In the lab, SnS2 (P-3m1) shows a band gap of 2.34 eV (indirect absorption edge at 5-300 K). We ran HSE06 on rhombohedral SnS₂ (#166) and found that its calculated band gap is 2.0 eV.

When cubic Sr₂CrVO₆ (#225) is calculated with r2SCAN+U, the calculated band gap is 0.8 eV.